First-principles data

Crystal & Space group & System & Theory & Result & expt. \\
\hline
TaMoS2Se2 & P3m1 & N substituting for S (next to 3 Ta), 1 in 8 & PBE+D3(BJ) & lattice parameter a 3.273 Å; lattice parameter c 12.39 Å; average nearest-neighbor distance at the 3-coordinate dopant site 2.013 Å; relative change in mean atomic volume -0.790 % & - \\
HfTe2 & P-3m1 & sheet, 3 layers & DFT-LDA & work function Φ 5.04 eV & - \\
Cd1 In3 & P6$_3$/mmc, no. 194 & (0001) slab, 5.4 Å thin film & GGA-PBEsol & specific surface energy 0.42 J m⁻² & - \\
PdSe2 & Pa-3 & (001) surface, 6.3 Å film & GGA-PBEsol & mean nearest-neighbour distance 2.463 Å; film thickness (nucleus to nucleus) 4.631 Å; separation of the closest pair of atoms 2.438 Å & - \\
HfTa2Ge6 & C222 & (001) surface, 13.7 Å film & r²SCAN & specific surface energy 2.03 J m⁻² & - \\
Al1 B3 N3 P1 & Cm, no. 8 & (010) slab, 4.2 Å thin film & vdW-DF-C09 & electron affinity (EA) 4.74 eV & - \\
hexagonal CsMgCl$_3$ & - & neutral native Cs interstitial, cell size N$_{atoms}$ = 30 & HSE & calculated maximum gap around the Fermi energy 4.642 eV; calculated gap between the highest occupied and lowest unoccupied levels 1.084 eV; net spin magnetization integrated over the cell 1 μ_B; largest local spin magnetic moment μ$_{spin}$ 0.132 μ_B & undoped CsMgCl3 (P63/mmc): band gap 8.5 eV \\
Rb2Se3 & Cmc21 & - & PET-OMAD-S (machine-learned potential) & cell volume per atom 32.2 Å³ per atom & volume 34.02 Å³/atom (diffraction) \\
ordered In$_{0.5}$Ga$_{0.25}$Al$_{0.25}$Sb$_{0.25}$As$_{0.75}$ & Pmm2, no. 25 & - & GGA-PBEsol & density ρ 5.210 g cm⁻³; mean nearest-neighbour distance 2.543 Å; lattice parameter a 4.248 Å; b-axis length 8.454 Å; lattice parameter c 5.971 Å; mean separation ⟨d⟩ between antimony and its 4 closest neighbors 2.692 Å & - \\
Ge2 N4 Sn1 & Pm, no. 6 & - & GGA-PBEsol & θ$_D$^el 441.5 K & - \\
cubic Laves phase MgZn$_2$ & - & Ti-for-Mg substitution, 1 in every 8 substituted & PET-MAD-S 1.6 (machine-learned potential) & energy of substitution -0.19 eV & - \\
ordered Al$_{0.5}$In$_{0.5}$N & R3m, no. 160 & neutral native Al interstitial, cell size N$_{atoms}$ = 28 & r²SCAN & largest displacement magnitude among host-lattice atoms 0.466 Å & - \\